At the HSE level, InCu6Ag in P-6m2 shows a calculated band gap of 0.00 eV. At the PBEsol+DMFT level, GaAlNi2Pd2Pt2 in Pmmm (2 + 2 superlattice) shows a largest lasting moment of a d shell in the paramagnet of 0.449 μB, a largest instantaneous moment of a d shell of 1.042 μB and a mass enhancement of the quasiparticles of 2.004. At the GGA-PBEsol level, PtCu3 in R-3m shows a density of states within about 0.4 eV of the Fermi level of 0.340 states/eV per atom. At the PET-OMat-S (machine-learned potential) level, Pt3Al3Ti2 in R-3m (1 + 1 superlattice) shows a shear modulus (Hill average) of 72.02 GPa, a Young's modulus (Hill average) of 188.0 GPa, a Poisson's ratio (Hill average) of 0.305, a longitudinal speed of sound in a polycrystal of 4.999 km/s, a transverse speed of sound in a polycrystal of 2.648 km/s and an elastic Debye temperature of 354.2 K. At the HSE level, SnInAu2 in P-6m2 (3 + 3 superlattice) shows an energy of formation of -0.19 eV per atom. According to optB88-vdW, PdFeLaSb2 in P4/nmm has a density of states within about 0.4 eV of the Fermi level of 0.890 states/eV per atom. At the SevenNet-0 (machine-learned potential) level, Sc6SiGeS4 in Pmmn (2 + 2 superlattice) shows a volume of 18.9 Å³ per atom. According to HSE, V4TaZr in Pmma (2 + 2 superlattice) (remark: doubtful: this method may have relaxed the cell to another structure than the given one) has a density of states within about 0.4 eV of the Fermi level of 0.988 states/eV per atom, a shear modulus (Hill average) of 40.74 GPa and a Young's modulus (Hill average) of 113.5 GPa. According to r2SCAN-L, Al2Au2Ni2ZrHf in P3m1 (3 + 3 superlattice) has a density of states within about 0.4 eV of the Fermi level of 0.469 states/eV per atom. At the r²SCAN level, GaInRb2As2H2 in P3m1 (3 + 3 superlattice) shows an energy of formation of -0.46 eV per atom. At the LDA level, Pb2Ir in Fm-3m shows a density of states within about 0.4 eV of the Fermi level of 0.484 states/eV per atom. According to GGA-PBEsol, IrCo4 in I4/m has a volume of 11.0 Å³ per atom. According to HSE, Ta2Mo2CoIrRh2 in Pmmm (1 + 1 superlattice) has an elastic Debye temperature of 391.3 K. According to LAK, GaAlN2 in P-4m2 (3 + 3 superlattice) has a volume of 11.1 Å³ per atom. According to r²SCAN, Cu3AsS4 in P-43m has a density of states within about 0.4 eV of the Fermi level of 0.335 states/eV per atom. According to GFN1-xTB (tight binding), wurtzite InP has an elastic constant C44 of 20.36 GPa, a Poisson's ratio (Hill average) of 0.332, a Vickers hardness (empirical estimate) of 3.866 GPa, a longitudinal speed of sound in a polycrystal of 4.739 km/s, a transverse speed of sound in a polycrystal of 2.377 km/s and an elastic Debye temperature of 265.5 K. When InP (F-43m) is measured, the longitudinal speed of sound is 5.16 km/s, the transverse speed of sound is 3.1 km/s and the Debye temperature is 420 K. When InP (zincblende, F-43m) is measured, the Poisson's ratio is 0.37 (single crystal, 300 K, stress and strain within (111) plane, derived from measured elastic constants, ultrasound velocity) and the Knoop hardness is 535 kgf/mm² (300 K). At the PBEsol+DMFT level, TaNbN2 in Pbcm (2 + 2 superlattice) shows a largest lasting moment of a d shell in the paramagnet of 0.051 μB, a largest instantaneous moment of a d shell of 1.567 μB and a mass enhancement of the quasiparticles of 1.038. At the LDA (VWN) level, PdHf in P4/nmm (remark: doubtful: the average over energy may be far from the value at the Fermi level itself, and can even change the other way) shows a density of states within about 0.4 eV of the Fermi level of 0.922 states/eV per atom. At the GGA-PBEsol level, ZrGeO4 in Cmmm shows a volume of 11.1 Å³ per atom. Measurements on ZrGeO4 (I41/a) find a volume of 10.41 Å³/atom (diffraction). At the PBEsol+DMFT level, MoGeO2 in R-3m shows a largest lasting moment of a d shell in the paramagnet of 0.092 μB, a largest instantaneous moment of a d shell of 1.635 μB and a mass enhancement of the quasiparticles of 1.127. According to HSE, RhNiTa2 in P2/m (4 + 4 superlattice) has a calculated band gap of 0.00 eV. At the MACE-MPA-0 (machine-learned potential) level, NiPt2MnFe2 in P4mm (remark: not the ground state) shows an elastic constant C44 of 113.4 GPa, a highest zone-centre vibration of the computed cell of 240.5 cm⁻¹, a Poisson's ratio (Hill average) of 0.304, a longitudinal speed of sound in a polycrystal of 4.963 km/s, a transverse speed of sound in a polycrystal of 2.633 km/s and an elastic Debye temperature of 367.1 K. At the RS-DDH level, SrO2 in C2/c shows a calculated band gap of 6.42 eV. At the HSE level, HfSiO4 in I41/amd shows a volume of 10.7 Å³ per atom. In experiments on it, the volume is 10.73 Å³/atom (diffraction). According to HSE, WMoBa2O8 in I-4 (1 + 1 superlattice) has an energy of formation of -2.66 eV per atom. According to r²SCAN, MoW3 in Immm has a density of 16.97 g/cm³, a mean distance to the nearest neighbour of 2.740 Å, a lattice constant a of 3.165 Å, a lattice constant b of 4.474 Å, a lattice constant c of 8.949 Å and a mean distance from Mo to its 8 nearest neighbours of 2.740 Å. According to vdW-DF-C09, CdSiP2 in I-42d (remark: doubtful: it includes the strain energy of another functional's geometry) has an energy of formation of -0.18 eV per atom. When it is measured, the formation enthalpy is -108.8 kJ/mol. At the GGA-PBEsol level, K2AlInSb2 in P21/m (4 + 4 superlattice) shows an energy of formation of -0.31 eV per atom. At the LDA level, In2BrCl in P4/mmm (1 + 1 superlattice) shows an energy of formation of -0.78 eV per atom. According to MVS, a sheet of Ni2AsSe2 has a work function of 5.66 eV. At the HSE level, MnCrAsP in P21 (2 + 2 superlattice) (remark: doubtful: it relaxed to a cell whose proportions differ from the given one's by over 8%) shows a calculated band gap of 0.00 eV. According to GGA-PBEsol, GaCdNiCo2CuFe2 in Pmm2 (3 + 3 superlattice) has a density of states within about 0.4 eV of the Fermi level of 0.722 states/eV per atom, a spin polarisation near the Fermi level of -47.50 % and a largest spin moment on one atom of 2.805 μB.